Simulation summary

* YSi₂ in No. 65: DFT (r2SCAN) G-modulus 57 GPa, E 140 GPa
* Nd₆NpO₁₂ in No. 148: hybrid DFT (HSE06) (remark: 4f levels left out) calculated minimum direct energy gap 3.70 eV, calculated E_g^SOC 3.35 eV
* CsNdZnTe₃ in No. 63, (011) face: r2SCAN+rVV10 specific surface energy 0.40 J m⁻²
* MgZn₃Te₄ in No. 121: HSEsol calculated band-gap energy 2.38 eV [measured: MgZn3Te4 (alloy, F-43m): band gap 2.4 eV (UV-vis-NIR transmittance)]
* Na₅Co₃F₁₂ in No. 2, temperature: 300: Boltzmann equation in PET-OMat, on a structure that the potential relaxed and DFT didn't mean relative phonon linewidth at 300 K (BTE, machine-learning potential) 7.49 %, relative coherence contribution to the lattice thermal conductivity at 300 K (BTE, machine-learned potential) 47.43 %, fraction of the scattering of heat-carrying phonons arising from four-phonon (4ph) processes at 300 K in a Boltzmann transport calculation with a machine learning interatomic potential (MLIP) 18.7 %, MLIP-BTE mean free path Λ_50 at 50% thermal conductivity accumulation at 300 K 4.0 nm
* β-CdC₂O₄: DD-RSH-CAM with spin-orbit coupling calculated band-gap energy 7.49 eV
* MgBeSn2P4 in I-4, temperature: 600, bands: hse06, doping: 19: Boltzmann transport at a constant relaxation time (r2SCAN's bands fitted to HSE06's, with spin-orbit coupling) thermopower at n = 10¹⁹ cm⁻³ and T = 600 K within the constant scattering time approximation -414 uV/K, transport effective mass at an electron density of 10¹⁹ cm⁻³ and 600 K 0.42 m_0, electron Fermi-surface complexity factor (carrier density 10¹⁹ cm⁻³, T = 600 K) 5.1, maximum n-type power factor at 600 K (τ = 10 fs) 56.7 μW/(cm K²), n-type PF_max (best axis, 600 K, τ = 10 fs) 77.2 μW/(cm K²), best-to-worst-axis S²σ ratio at 600 K, at the electron concentration that maximises the best-axis S²σ 4.9
* TlPt2Se3 in P-3m1: DFT (r2SCAN) average volume per atom 24.2 A^3/atom
* LuOs₂Si₂ in No. 139: DFT (r2SCAN) average volume per atom 16.3 A^3/atom
* NaBa3O in P63/mmc, (11-20) surface: DFT (r2SCAN) specific surface energy 0.25 J m⁻²
* NaBeAs in No. 194: r2SCAN+rVV10 heat of formation -0.53 eV atom⁻¹
* Ti₇Al₆ in No. 166, (20-25) face: DFT (r2SCAN) specific surface energy 1.75 J m⁻²
* CuInTeS in I212121: hybrid DFT (HSE06) magnetization M 0.00 Bohr magnetons per atom
* Pd₃Se₂ in No. 155: r2SCAN with the coupling to phonons Sommerfeld coefficient γ (r2SCAN, SOC-corrected where applicable) 5.43 mJ/(mol K²)
* cubic LaAlO₃: DD-r2SCANH with spin-orbit coupling excess of the smallest direct bandgap over the fundamental bandgap at the DD-r2SCANH level 0.12 eV
* MoP2 in Cmc21, (010) surface: r2SCAN+rVV10 specific surface energy 1.66 J m⁻²
* Lu₂S₃ in No. 167: AMSET without the carriers' screening of phonons (r2SCAN's bands fitted to HSE06's, with spin-orbit coupling) μ_h (AMSET, 600 K) 5 cm²/Vs, maximum p-type power factor at 600 K from AMSET 4.1 μW/(cm K²), Seebeck coefficient calculated with AMSET at 600 K and a hole concentration of 10¹⁹ cm⁻³ 411 uV/K, figure of merit zT at 600 K and optimal hole doping, using an assumed value of κ_l 0.21, hole mobility μ_h at 600 K along the second-highest-mobility axis (AMSET) 5 cm²/Vs, Fröhlich scattering rate for holes in the pristine material at 600 K 329.8 per ps
* defect chalcopyrite ZnIn₂Se₄: r2SCAN+rVV10 D_calc 5.41 g/cc, energy relative to competing phases -19 meV/atom, atomisation energy per atom 3.28 eV atom⁻¹ [measured: density 5.44 g/cm³ (defect chalcopyrite)]
* Sc₂NbN₃ in No. 164: DFT (r2SCAN) magnetization M 0.00 Bohr magnetons per atom
* Sr2NbMoO6 in C2/m: r2SCAN+rVV10 D_calc 5.94 g/cc, energy relative to competing phases 1 meV/atom, atomisation energy per atom 6.35 eV atom⁻¹
* Ag₂CdGeS₄ in No. 33, (210) face: DFT (r2SCAN) specific surface energy 0.28 J m⁻²
* Li5MoO5 in C2/m, (010) surface: DFT (r2SCAN) valence band maximum below the vacuum level 2.97 eV
* HfZrO in No. 14: linear response in r2SCAN electron-phonon interaction constant λ 0.25
* Ti₄GeN₃ in No. 194, wavelength: 633, thickness: 10: DFT (PBEsol) lowest plasma energy E_p over electric-field directions 3.94 eV, second-largest principal plasma energy ħω_p as a fraction of the largest 1, spectral reflectance at 633 nm 70 %, plasmonic FOM (−Re ε/Im ε) at 633 nm 0.562, lightness index L* 86, redness (a*) -4
* TlPb in No. 166: the bands' velocities (r2SCAN, with PBEsol's spin-orbit correction) unscreened plasma frequency (r2SCAN, spin-orbit corrected where applicable) 6.79 eV
* Tb₅BiTe₅ in No. 12, (20-1) face: r2SCAN+rVV10 specific surface energy 0.61 J m⁻²
* Hg2ZnS3 in Cc, wavelength: 355, thickness: 2000, diameter: 50, bias: 3, gap: HSE06, bands: semilocal: AMSET (on r2SCAN's bands) photodiode electron mobility μ_n 482.0 cm²/Vs, hole drift mobility in the photodiode 15.7 cm²/Vs
* Zr₂TlC MAX phase, (10-11) face: DFT (r2SCAN) specific surface energy 1.83 J m⁻²
* hexagonal ZnSe: DFT (r2SCAN) ε_elec from r2SCAN 6.29 [measured: ZnSe (F-43m): electronic permittivity 6.2]
* Ta₃Co₅B₂ in No. 127: DFT (r2SCAN) largest site-resolved magnetic moment 1.23 μ_B, μ_0M 0.00 T, unsigned degree of spin polarisation at E_F 0.00 %, lowest energy among non-FM spin configurations, referenced to FM -6 meV per magnetic atom
* Hg2CdZnS4 in I-42m: an optimally tuned hybrid (PBE-based) tuned fraction of short-range exact exchange 27.4 %, spread of the Wannier function used for tuning 2.47 Å²
* Y₃AlO₆ in No. 58: hybrid DFT (HSE06) calculated band-gap energy 3.64 eV